{"formula": "rock-salt CrN", "sg": "Fm-3m", "xc": "PBE+U", "spin moment of Cr [μB]": 2.50, "lab value": "ordered moment 2.4 μB (for Cr, in the orthorhombic phase below the Néel point, by neutron diffraction)"}
{"formula": "spinel CdCr2O4", "sg": "Fd-3m", "xc": "rev-vdW-DF2", "spin moment of Cr [μB]": 2.37}
{"formula": "Cr2AlC MAX phase", "sg": "P63/mmc", "xc": "PBE0", "spin moment of Cr [μB]": 1.90, "spin moment of C [μB]": 0.18}
{"formula": "rhombohedral CrPdO2", "sg": "R-3m, rhombohedral", "xc": "GGA-PBE", "spin moment of Cr [μB]": 2.22, "lab value": "ordered moment 2.2 μB (delafossite, single crystal, for Cr, 2 K, single-crystal neutron diffraction)"}
{"formula": "Cr2GeC MAX phase", "sg": "P63/mmc", "xc": "SCAN", "spin moment of Cr [μB]": 1.96}
{"formula": "α-chromium metal", "xc": "r²SCAN", "spin moment of Cr [μB]": 2.51, "lab value": "ordered moment 0.4 μB (for Cr, neutron diffraction)"}
{"formula": "spinel zinc thiochromite", "sg": "Fd-3m, cubic", "xc": "AM05", "spin moment of Cr [μB]": 2.54}
{"formula": "CrF2", "sg": "P21/c", "xc": "r²SCAN+D3", "remark": "D3 may have made this false", "spin moment of Cr [μB]": 3.09, "lab value": "ordered moment 3.6 μB (for Cr, give or take 0.2, at 1.9 K, by neutron diffraction, on a powder)"}
{"formula": "rhombohedral cuprous chromite", "sg": "R-3m, rhombohedral", "xc": "B3LYP", "spin moment of Cr [μB]": 2.47, "lab value": "ordered moment 2.8 μB (single crystal, for Cr, 5 K, neutron diffraction)"}
{"formula": "YCrO4", "sg": "I41/amd", "xc": "revTPSS", "spin moment of Cr [μB]": 0.76}
{"formula": "rhombohedral Cr2Sr3O8", "sg": "R-3m, rhombohedral", "xc": "GGA-PBE", "spin moment of Cr [μB]": 0.72}
{"formula": "C15 Cr2Zr", "sg": "Fd-3m, cubic", "xc": "revTPSS", "spin moment of Cr [μB]": 0.00}
{"formula": "AlB2-type chromium diboride", "sg": "P6/mmm, hexagonal", "xc": "LAK", "spin moment of Cr [μB]": 2.13, "lab value": "ordered moment 0.5 μB (for Cr, in a cycloidal order, by neutron scattering, on a very thin sample)"}
{"formula": "rhombohedral chromium trifluoride", "sg": "R-3c, rhombohedral", "xc": "rVV10", "spin moment of Cr [μB]": 2.31, "lab value": "ordered moment 3 μB (for Cr, 4.2 K)"}
{"formula": "orthorhombic chromium(II) orthosilicate", "sg": "Fddd, orthorhombic", "xc": "PBE0", "spin moment of Cr [μB]": 3.01}
{"formula": "D8m Cr5Si3", "xc": "SCAN", "spin moment of Cr [μB]": 2.21, "spin moment of Si [μB]": 0.00}